Simulation summary

Task: estimate the hybrid DFT (HSE06) result for CoIr3Ni (space group Cm).
Answer: computed bandgap 0.00 eV

Q: What does DFT (r2SCAN) give for BaGaGeZn2 (space group #119)?
A: The cell volume per atom is 21.9 Å³/atom.

Q: What does DFT (PBEsol) give for Ti4Rh (space group R-3m) (remark: without LO-TO splitting)?
A: The ω_max(Γ) is 266 cm^-1.

Task: estimate the DFT (PBEsol) result for V2Al (space group Cmcm).
Answer: polycrystalline P-wave velocity 6.935 km s⁻¹, vt (polycrystal) 3.506 km s⁻¹ and elastic Debye temperature θD 490.2 K

Q: What does PBEsol+SOC give for Pt5Ti (space group #65)?
A: The D(E) averaged from about 0.2 eV below to about 0.2 eV above EF is 0.789 states/eV per atom.

Q: What does DFT (r2SCAN) give for Fe6In5Pb (space group #71)?
A: The average distance from Pb to its 6 nearest neighbors is 2.675 Å.

Q: What does DFT (r2SCAN) give for platinum monosilicide (space group #63)?
A: The lattice parameter along the a axis is 3.223 Å, the lattice parameter b is 8.592 Å, the c-axis lattice parameter is 4.638 Å, the calculated density is 11.54 g/cm3 and the average nearest-neighbour interatomic distance is 2.389 Å.
Measurements on PtSi (MnP type, Pnma) find a density of 12.4 g/cm³.

Q: What does AM05 give for Cd5SnS4Se2 (space group P-3m1) (remark: doubtful: it includes the strain energy of another functional's geometry)?
A: The formation enthalpy is -0.50 eV atom⁻¹.

Q: What does DFT (LDA) give for BiCl6MgTl (space group #149) (remark: doubtful: it relaxed to a cell whose proportions differ from the given one's by over 8%)?
A: The cell volume per atom is 28.3 Å³/atom.

Task: estimate the r²SCAN+rVV10 result for AlCuTi2 (space group #123).
Answer: D(E) averaged from about 0.2 eV below to about 0.2 eV above EF 1.137 states/eV per atom and mean magnitude of the group velocity on the Fermi surface 3.041 10⁵ m/s

Q: What does DFT (r2SCAN) give for alpha-rhombohedral elemental boron (uniaxial [11-20] strain of +0.75%)?
A: The lattice parameter along the a axis is 4.902 Å, the c-axis lattice parameter is 12.51 Å, the calculated density is 2.470 g/cm3, the average nearest-neighbour interatomic distance is 1.721 Å, the smallest first-neighbour distance of boron is 1.668 Å and the maximum first-shell bond length around boron is 2.044 Å.
When unstrained B (amorphous) is measured, the density is 2.35 g/cm³. When unstrained B (α-rhombohedral, R-3m) is measured, a = 4.91, c = 12.57 Å.

Task: estimate the HISS result for NbPt (space group P2/m).
Answer: computed bandgap 0.00 eV
In the lab, NbPt (phase not stated) shows a band gap of 0 eV (a metal, no gap).

Q: What does PET-OMat-S (machine-learned potential) give for cubic perovskite CsHgF3 (space group Pm-3m) (-3.6% biaxial strain in the (111) plane, other dimensions held)?
A: The strain energy per atom is 19.19 meV/atom and the average in-plane normal stress (+ tensile, − compressive) is -4.576 GPa.

Task: estimate the DFT (PBEsol) result for GaMg2 (space group #189).
Answer: cell volume per atom 19.7 Å³/atom
In experiments on GaMg2 (P-62c), the volume is 20.15 Å³/atom (diffraction).

Q: What does DFT (PBEsol) give for AgScZn2 (space group #216)?
A: The elastic Debye temperature θD is 263.6 K.

Q: What does DFT (LDA) give for CsCl-type RuTi (uniaxial [111] strain of -1.5%)?
A: The cell volume per atom is 13.7 Å³/atom.
Measurements on unstrained RuTi (Pm-3m) find a volume of 14.42 Å³/atom (diffraction).

Task: estimate the DFT (PBEsol) result for PtSiZr (space group #62).
Answer: cell volume per atom 16.1 Å³/atom
Experimentally, PtSiZr (Pnma) has a volume of 16.17 Å³/atom (295 K, diffraction).

Task: estimate the DFT (PBEsol) result for caesium lead triiodide (space group #63).
Answer: formation enthalpy -1.20 eV atom⁻¹
Experimentally, CsPbI3 (Pnma) has a formation enthalpy of -538.9 kJ/mol (solution calorimetry in DMSO).

Task: estimate the MACE-MPA-0 (machine-learned potential) result for GaPdY2 (space group #38).
Answer: incompressibility 66 GPa

Task: estimate the DFT (r2SCAN) result for Ag2BeI4 (space group #121).
Answer: εs 6.2

Task: estimate the r²SCAN+D3(BJ) result for N (space group P42/mnm) (at 1 GPa).
Answer: frequency of the lowest Γ-point optical mode (negative values denote imaginary frequencies) 71.76 cm^-1

Task: estimate the hybrid DFT (HSE06) result for PdNiSn4 (space group P4/mmm) (at 4 GPa).
Answer: frequency of the lowest Γ-point optical mode (negative values denote imaginary frequencies) 80.53 cm^-1

Task: estimate the DFT (PBEsol) result for CaPtSiGe2 (space group I4mm) (+2.4% biaxial strain in the (110) plane, other dimensions held).
Answer: computed bandgap 0.00 eV

Q: What does DFT (r2SCAN) give for BeHgS2 (space group #8)?
A: The cell volume per atom is 19.3 Å³/atom.

Q: What does MS-B86bl give for CdSSeZn (space group #156)?
A: The cell volume per atom is 24.6 Å³/atom.

Q: What does DFT (r2SCAN) give for SnGe3O8 (space group Cmmm)?
A: The G_Hill is 131.8 GPa, the E_VRH is 333.9 GPa, the Poisson's ratio (Hill) is 0.266, the polycrystalline P-wave velocity is 8.032 km s⁻¹ and the vt (polycrystal) is 4.533 km s⁻¹.

Task: estimate the DFT (r2SCAN) result for Cd3Te2Se (space group Cm).
Answer: formation enthalpy -0.62 eV atom⁻¹

Task: estimate the HSE06+BSE result for CsI2Tl (space group #160).
Answer: binding energy E_bind of the lowest momentum-direct exciton 0.425 eV, EX (lowest bright state) 3.339 eV and refractive index at 589 nm including excitonic effects 2.243

Task: estimate the hybrid DFT (HSE06) result for Cd2HgSSe2TeZn (space group #6).
Answer: cell volume per atom 28.0 Å³/atom

Q: What does DFT (PBEsol) give for Ba3NiO4 (space group R-3c) (+2.4% uniaxial strain along [11-20], other dimensions held)?
A: The frequency of the lowest Γ-point optical mode (negative values denote imaginary frequencies) is 56.02 cm^-1.

Q: What does DFT (LDA) give for CoNb (space group #10)?
A: The D(E) averaged from about 0.2 eV below to about 0.2 eV above EF is 1.182 states/eV per atom.

Q: What does DFT (PBEsol) give for germanium diphosphide (space group #205)?
A: The D(E) averaged from about 0.4 eV below to about 0.4 eV above EF is 0.251 states/eV per atom.